DFT results

dilithium peroxide (LiO) (P4_2/mnm), uniaxial strain ε = -1.6% along [100] by DFT-PBEsol (remark: without LO-TO splitting) → highest phonon wavenumber at q = 0 (without LO–TO splitting) 879 cm⁻¹; vs observed: unstrained LiO (P63/mmc): highest zone-centre phonon 790 cm⁻¹ (powder, Raman)
BaRhAsO6 (P312) by MACE-MPA-0+D3(BJ) (machine-learned potential) (remark: without LO-TO splitting) → highest phonon wavenumber at q = 0 (without LO–TO splitting) 638 cm⁻¹
SnSi2Ge3 (Cm), +1% (001) biaxial strain by DFT-PBEsol (remark: without LO-TO splitting) → highest phonon wavenumber at q = 0 (without LO–TO splitting) 445 cm⁻¹
RbBaHgSb (F-43m) by vdW-DF3-opt2 (remark: without LO-TO splitting) → highest phonon wavenumber at q = 0 (without LO–TO splitting) 98 cm⁻¹
YZrZn2 (P4/mmm) by DFT-HSE06 (remark: without LO-TO splitting) → highest phonon wavenumber at q = 0 (without LO–TO splitting) 169 cm⁻¹
CrSeTe (P3m1) by rVV10 (remark: without LO-TO splitting) → highest phonon wavenumber at q = 0 (without LO–TO splitting) 235 cm⁻¹
MoWGe2Si2 (C2/m) by PET-MAD-S 1.6 (machine-learned potential) (remark: without LO-TO splitting) → highest phonon wavenumber at q = 0 (without LO–TO splitting) 372 cm⁻¹
TiPtCu2 (P4/mmm) by DFT-HSE06 (remark: doubtful: a missing or small moment may come from starting with too little spin, or none; without LO-TO splitting) → highest phonon wavenumber at q = 0 (without LO–TO splitting) 239 cm⁻¹